* CoSO [P3m1], 2D slab, 1-layer-thick film: PBE+D3(BJ) cleaving energy 0.60 J/m^2
* RuFe [P4/mmm]: revPBE (remark: doubtful: it includes the strain energy of another functional's geometry) mixing energy relative to Ru and Fe in the Fm-3m structure 32.73 meV/atom
* SnPbCs$_2$Br$_3$Cl$_3$ [Cmmm]: LDA computed bandgap 0.70 eV
* 2H-WTe2 [P63/mmc], sheet, 2 layers: LDA orientationally averaged effective hole mass (harmonic average) 0.402 m₀
* Al4TeSeS2 [P3m1, no. 156]: PBE+D3(BJ) cell parameter a 3.725 angstrom, lattice parameter c 16.19 angstrom
* NiCo$_2$Si$_6$ [P-3m1], lithium dopant on a nickel site, 1 out of 4: GGA-PBE (remark: doubtful) N(E) within ~0.4 eV of E$_F$ 0.233 states/eV per atom
* Ag$_4$Br$_3$Cl [Pm-3m], neutral interstitial hydrogen, 32-atom supercell, elemental reference states: GGA-PBE formation enthalpy 1.42 eV
* Mo2WTaP4 [No. 38], neutral molybdenum vacancy (site 1 of 2), calculated in a cell of 24 atoms: GGA-PBEsol N(E) within ~0.4 eV of E$_F$ 0.335 states/eV per atom
* AgZn [C2/m]: GGA-PBEsol average volume per atom 15.2 Å^3/atom [experiment: AgZn (Pm-3m): volume 15.72 Å³/atom (diffraction)]
* PdPtSi$_2$(010) [P2$_1$/m], 5.3 Å thick: GGA-PBEsol E$_{vac}$ − E$_F$ 4.84 eV
* AlTaN2O [Cc]: GGA-PBE cell parameter a 9.955 angstrom, unit cell dimension b 6.104 angstrom, lattice parameter c 5.454 angstrom
* Sn$_2$GeSeTe$_2$ [P3m1], neutral tin monovacancy (next to 6 Te), supercell of 24 atoms: r²SCAN avg. 1NN radial relaxation around the defect (+ outward, − inward) -0.038 angstrom, greatest distance moved by any host atom 0.393 angstrom
* Si2CGe [P3m1], (11-20) surface, 5.1 Å film: GGA-PBEsol N(E) within ~0.2 eV of E$_F$ 0.433 states/eV per atom
* AlAgRbKF$_6$ [F-43m]: LDA electron band mass 0.52 m₀
* KAuF$_4$ (potassium tetrafluoroaurate) [I4/mcm], neutral fluorine self-interstitial, supercell of 24 atoms: optB88-vdW net μ$_{spin}$ per cell 1 μB, largest local spin magnetic moment μ$_{spin}$ 0.372 μB
* Hf$_2$S$_3$Se [Cm]: rVV10 average volume per atom 23.5 Å^3/atom